Computed values

[PBEsol] Mn2VGa3 in P4/mmm: energy of formation = -0.18 eV/atom
[PET-OMat-S (machine-learned potential)] VCrIr10 in Imm2: energy of formation = -0.20 eV/atom
[BLYP] Pt2AgNiSi4 in Pm: energy of formation = -0.16 eV/atom
[r2SCAN] Mo4CrSi3 in I4/mcm: energy of formation = -0.36 eV/atom
[r2SCAN] RbTlCu4Cl4I2 in Pm: energy of formation = -0.89 eV/atom
[r2SCAN] BeZn5S4Te2 in R3: energy of formation = -0.76 eV/atom
[PET-OMat-S (machine-learned potential)] Ni4AgAl3 in P4/mmm: energy of formation = -0.45 eV/atom
[BEEF-vdW] Co5Ni4 in I4/mmm (remark: doubtful: it includes the strain energy of another functional's geometry): energy of formation = 0.02 eV/atom
[PET-OMat-S (machine-learned potential)] Cr2TiW2N5 in P-6m2, ordered P-6m2 structure with 0% unlike-atom pairs: energy of formation = -0.66 eV/atom
[PBEsol] MoSn3S6Se2 in C2/m: energy of formation = -0.38 eV/atom
[RPA@PBEsol] TiAg in R-3m (remark: doubtful: it includes the strain energy of another functional's geometry): energy of formation = 0.17 eV/atom; vs experiment: TiAg (P4/nmm): formation enthalpy = -3.199 kJ/mol (powder, direct synthesis calorimetry)
[vdW-DF-cx] Cu3GaTe4 in I-42m (remark: doubtful: it includes the strain energy of another functional's geometry): energy of formation = 0.01 eV/atom
[PBEsol] Nb2TaAu2 in I4/mmm: energy of formation = -0.18 eV/atom
[LDA] AgPt2CoAl4 in Cmmm (remark: doubtful: it includes the strain energy of another functional's geometry): energy of formation = -0.62 eV/atom
[PBEsol] MoMn3Te4 in P-43m (remark: doubtful): energy of formation = 0.04 eV/atom
[PBEsol] CaPb4Se5 in I4/m: energy of formation = -0.83 eV/atom
[HSE06] MgCo4Ga3 in P4/mmm: energy of formation = -0.03 eV/atom
[LDA] ZnAl2SnN4 in Pm: energy of formation = -0.95 eV/atom
[PET-MAD-S 1.6 (machine-learned potential)] CuPS3 in C2/m, ordered C2/m structure with 43% unlike-atom pairs: energy of formation = -0.08 eV/atom
[RPA@r2SCAN] Nb4Pd3 in P6/mmm: energy of formation = -0.23 eV/atom
[HSE06] Ti5Au in C2/m (remark: doubtful: it includes the strain energy of another functional's geometry): energy of formation = -0.08 eV/atom
[LDA] Li3BiSe4 in I4/mmm (remark: doubtful: it includes the strain energy of another functional's geometry): energy of formation = -0.69 eV/atom
[r2SCAN+D3(BJ)] Cs2Hg2Se3 in C2/m (remark: doubtful: it includes the strain energy of another functional's geometry): energy of formation = -0.78 eV/atom
[PBEsol] Mg2Sc2Co in I4/mmm: energy of formation = -0.19 eV/atom
[HSE06] Ag2TiS2Te in Cmc21: energy of formation = -0.60 eV/atom
[SCAN+rVV10] Ca4Zr3O10 in I4/mmm (remark: doubtful: it includes the strain energy of another functional's geometry): energy of formation = -3.49 eV/atom
[LDA] TiNb5Ir2 in P-4m2 (remark: doubtful: it includes the strain energy of another functional's geometry): energy of formation = -0.46 eV/atom
[HSE06] MgLaNi2Sn2 in P-3m1 (remark: doubtful: it includes the strain energy of another functional's geometry): energy of formation = -0.56 eV/atom
[MACE-MPA-0 (machine-learned potential)] Ag2TiSe3 in Cmc21: energy of formation = -0.54 eV/atom
[LAK] Nb2TaN3 in I4/mmm (remark: doubtful: it includes the strain energy of another functional's geometry): energy of formation = -0.96 eV/atom
[r2SCAN] BaCuSO in Pmmm: energy of formation = -1.31 eV/atom
[HSE06] Ta4ReWMnCr in Pmm2: energy of formation = 0.05 eV/atom